Calculated properties

1. trigonal Ge9PbSn2 (P3m1): PBEsol average volume per atom 26.2 Å³ per atom
2. monoclinic Hf2NZn (C2/m): r2SCAN average volume per atom 15.4 Å³ per atom
3. trigonal Al2In4N5Sb (P3m1): PET-MAD-S 1.6 (machine-learned potential) (remark: without LO-TO splitting) ω_max(Γ) 781 cm⁻¹
4. stannite Cu2HgGeS4 (I-42m), -1.5% uniaxial strain along [110]: HSE06 average volume per atom 20.1 Å³ per atom [expt.: unstrained Cu2HgGeS4 (I-42m): volume 19.84 Å³/atom (diffraction)]
5. BiGaO3 (Cm), at 12 GPa: r2SCAN+D3(BJ)-ATM (remark: without LO-TO splitting) ω_max(Γ) 713 cm⁻¹
6. tetragonal AgTbTe2 (P-421m), under 1 GPa: PBEsol net spin moment 0.00 μB/atom
7. tetragonal NbV3 (P4/mmm): HSE06 formation energy from the elements 0.08 eV atom⁻¹
8. hexagonal AsAuLi2 (P63/mmc): PBEsol calculated band gap 0.00 eV
9. tetragonal HfN2Zn (I41/amd): HSE06 calculated direct band gap 2.848 eV
10. cubic perovskite KO3Ta: PBEsol cell parameter a 3.985 Å, crystal density 7.032 g/cc, average nearest-neighbour interatomic distance 2.158 Å, shortest center-to-vertex distance in the O coordination polyhedron 1.993 Å, largest O–ligand distance in the first coordination shell 1.993 Å [expt.: a = 3.988 Å (cubic perovskite, X-ray diffraction), density 7.012 g/cm³ (cubic perovskite)]
11. tetragonal Cd2CoNi (P4/mmm): SevenNet-0 (machine-learned potential) (remark: doubtful: it relaxed to a cell whose proportions differ from the given one's by over 8%; without LO-TO splitting) ω_max(Γ) 207 cm⁻¹
12. LiSnP (P63mc): PBEsol formation energy from the elements -0.17 eV atom⁻¹
13. Sc2ZnIn (Fm-3m): r2SCAN cell parameter a 6.894 Å, crystal density 5.475 g/cc, average nearest-neighbour interatomic distance 2.985 Å
14. rhombohedral AgBiF6Li2 (R3): DD-RSH-CAM+SOC calculated direct band gap 7.642 eV
15. tetragonal C2CuNa (P4/mmm), uniaxial strain ∥ [100]: +0.5%: mBEEF energy relative to the unstrained structure 0.052 meV/atom, uniaxial stress (+ tensile, − compressive) 0.303 GPa
16. tetragonal B4BiP2Sb (P-4m2): PET-OMat-S (machine-learned potential) Hill shear modulus 93.50 GPa, VRH-averaged elastic modulus E 220.1 GPa, elastic stiffness c11 250.7 GPa, elastic stiffness c12 30.80 GPa, elastic stiffness c13 59.87 GPa, elastic stiffness c33 219.0 GPa